First-principles data

When Mo₅Ta₇W₄ (P-43m, cubic) is calculated with PET-OMat-S (machine-learned potential), the transverse sound velocity vt of the polycrystalline aggregate is 2.171 km/s and the Debye temperature (elastic) is 284.0 K.

When Bi substituting for Se (site 6 of 7) in Sn3GeSSe7 (P3m1) (1 in 21) is calculated with PET-OMat-S+D3(BJ) (machine-learned potential), the ΔE_sub is 1.01 eV.

We ran DD-r²SCANH on La₂CN₃Cl (Cmmm, orthorhombic) and found that its calculated largest gap near EF is 3.388 eV and its calculated occupied-unoccupied gap is 3.388 eV.

When GaIn₂AlP₃Sb (Pm, monoclinic) is calculated with r2SCAN meta-GGA, the longitudinal sound speed in the polycrystalline material is 5.142 km/s, the transverse sound velocity vt of the polycrystalline aggregate is 2.897 km/s and the Debye temperature (elastic) is 327.8 K.

When Hf substituting for Y (8-fold site) in Y3TaO7 (Cmcm) (1 in 12) is calculated with DD-RSH-CAM, the calculated largest gap near EF is 3.534 eV, the calculated occupied-unoccupied gap is 2.554 eV, the total spin magnetic moment of the cell is 1 μ_B and the maximum spin magnetic moment on a single atom is 0.408 μ_B.

We ran r2SCAN meta-GGA on Ta₂Cd₂O₇ (C2/m, monoclinic) and found that its density is 6.764 g/cm^3, its mean nearest-neighbour distance is 1.936 angstrom, its lattice parameter a is 6.748 angstrom, its unit cell dimension b is 9.414 angstrom, its unit cell dimension c is 5.488 angstrom and its lattice angle β of the conventional cell is 100.2 °.

When the (10-10) surface of La2Zn6Ge3 (P-62m) (13.2 Å film) is calculated with r2SCAN meta-GGA, the WF is 3.16 eV.

When SnZrHf₂O₈ (P-42m, tetragonal) is calculated with r2SCAN meta-GGA, the density is 8.704 g/cm^3, the mean nearest-neighbour distance is 2.053 angstrom, the unit cell dimension c is 5.124 angstrom, the average distance d_avg from Zr to the 8 nearest atoms is 2.215 angstrom and the average distance d_avg from Hf to the 8 nearest atoms is 2.204 angstrom.

When a 2D sheet of CdPb₃SSe₃ is calculated with DFT (PBEsol) (remark: doubtful), the CBM depth below vacuum is 3.57 eV.

We ran r2SCAN meta-GGA on a Sn dopant on a Ge site in TaGe (P2₁3, cubic) (substituted fraction x = 1/16) and found that its ΔE_sub is 0.99 eV.

When a neutral S vacancy (next to 2 Co) in CsYbCoS3 (Cmcm) (36-atom cell) is calculated with DFT (PBEsol) (remark: 4f moments left out), the mean density of states in a window of roughly ±0.4 eV centred on EF is 0.632 states/eV per atom, the electron spin polarization in an energy window around EF is -10.73 %, the total spin magnetic moment of the cell is 8.656 μ_B and the maximum spin magnetic moment on a single atom is 1.754 μ_B.

We ran HSE06 hybrid DFT on a Sb dopant on a P site in Ga₄NPAs₂ (Pmm2, orthorhombic) (substituted fraction x = 1/4) and found that its mean density of states in a window of roughly ±0.4 eV centred on EF is 0.022 states/eV per atom.

When Al₂BiTiO₆ (R3, rhombohedral) is calculated with PBEsol+DMFT, the largest paramagnetic-state d-shell local moment at long times is 0.971 μ_B and the largest instantaneous d-shell moment m_inst is 1.305 μ_B.

When a neutral Ag-on-I antisite (site 2 of 2) in AgGaBr2I2 (P1) (30-atom cell, from the pure elements) is calculated with DFT-LDA (remark: doubtful: it includes the strain energy of another functional's geometry), the defect formation energy is 2.85 eV.

We ran HSE06 hybrid DFT on PtRu₆ (R-3m, rhombohedral) and found that its calculated band gap is 0.00 eV.

When a (100) slab of Sc₅GeTe₄ (I4/m, tetragonal) (18.2-Å-thick slab) is calculated with DFT (PBEsol), the WF is 3.33 eV.

We ran DFT-LDA on Li₂KAs (Pmmn, orthorhombic) and found that its Hill-averaged shear modulus GH is 17.04 GPa, its Young's modulus (Voigt–Reuss–Hill average) is 41.76 GPa, its Hill-averaged Poisson ratio is 0.225, its longitudinal sound speed in the polycrystalline material is 4.419 km/s, its transverse sound velocity vt of the polycrystalline aggregate is 2.632 km/s and its Debye temperature (elastic) is 311.6 K.

We ran r²SCAN+D3(BJ) on Hg3Mg6SeS5Te3 (P31m) (remark: doubtful: it includes the strain energy of another functional's geometry) and found that its energy relative to the composition-weighted average of HgMg₂Se₂Te and HgMg₂S₂Te in their P3m1 forms is -1.490 meV atom⁻¹.

In experiments on Bi2Ge3O9 (P63/m), a = 7.006, c = 9.786 Å (diffraction). When Bi2Ge3O9 (P63/m) is calculated with r2SCAN meta-GGA, the lattice parameter a is 6.993 angstrom and the unit cell dimension c is 9.912 angstrom.

When GaTa₄Hf₄Si₃ (P2, monoclinic) is calculated with PET-OMat-S (machine-learned potential), the Hill-averaged shear modulus GH is 95.15 GPa, the Young's modulus (Voigt–Reuss–Hill average) is 239.3 GPa, the ω_max(Γ) of the simulation cell is 374.8 1/cm, the energy relative to the composition-weighted average of HfTaGa and HfTaSi in their Ima2 forms is -1.240 meV atom⁻¹, the Hill-averaged Poisson ratio is 0.257 and the longitudinal sound speed in the polycrystalline material is 4.819 km/s.

When a (100) slab of GaPtNb₆ (I4/mmm, tetragonal) (4.8-Å-thick slab) is calculated with DFT (PBEsol), the mean density of states in a window of roughly ±0.2 eV centred on EF is 1.164 states/eV per atom.

We ran r2SCAN meta-GGA on a (110) slab of CoRhHfSc (F-43m, cubic) (6.7-Å-thick slab) and found that its mean nearest-neighbour distance is 2.682 angstrom, its geometric slab thickness excluding atomic radii is 4.730 angstrom and its minimum atomic pair distance r_min is 2.606 angstrom.

We ran HSE06 hybrid DFT on neutral Ar in an interstitial position in Sn₄Ir₆La (P-6m2, hexagonal) (33-site supercell) and found that its mean density of states in a window of roughly ±0.4 eV centred on EF is 0.357 states/eV per atom.

When an Ag dopant on a Ca site in RuLa₂CaO₆ (P2₁/c, monoclinic) (substituted fraction x = 1/4) is calculated with optB88-vdW, the total spin magnetic moment of the cell is 9 μ_B and the maximum spin magnetic moment on a single atom is 1.570 μ_B.

When a (11-20) slab of Sn₂Ge₃Se₂Te₃ (R3m, rhombohedral) (6.3-Å-thick slab) is calculated with HISS, the valence band maximum below the vacuum level is 5.24 eV.

We ran PBEsol+SOC on a (0001) slab of CuPd₃ (P6₃/mmc, hexagonal) (6.7-Å-thick slab) and found that its WF is 5.33 eV.

We ran HSE06 hybrid DFT on a Te dopant on a P site (site 3 of 6) in AlGa₃P₃As (Pmm2, orthorhombic) (substituted fraction x = 1/12) and found that its calculated largest gap near EF is 1.256 eV and its calculated occupied-unoccupied gap is 0.000 eV.

When Si substituting for As in La4SnAsS2 (P2/m) (1 in 4) is calculated with r2SCAN meta-GGA, the mean density of states in a window of roughly ±0.4 eV centred on EF is 0.312 states/eV per atom.

We ran DFT (PBEsol) on a (10-11) slab of In₄Ni₂Mg (R-3m, rhombohedral) (11.1-Å-thick slab) and found that its surface energy per unit area is 0.94 J m⁻².

When a neutral vacancy on the Ir sublattice in Cu₃IrMg₄ (P4/mmm, tetragonal) (32-site supercell) is calculated with r2SCAN meta-GGA, the mean outward displacement of first-shell atoms from the defect site is -0.018 angstrom and the largest displacement magnitude among host-lattice atoms is 0.116 angstrom.

We ran HISS on a (010) slab of Zr₃Fe₂Si₄ (C2/m, monoclinic) (7.8-Å-thick slab) and found that its calculated band gap is 0.00 eV.

We ran vdW-DF-cx on a Hf dopant on a La site in Al₃LaO₆ (C2/c, monoclinic) (substituted fraction x = 1/4) (remark: doubtful: it includes the strain energy of another functional's geometry) and found that its ΔE_sub is 3.17 eV.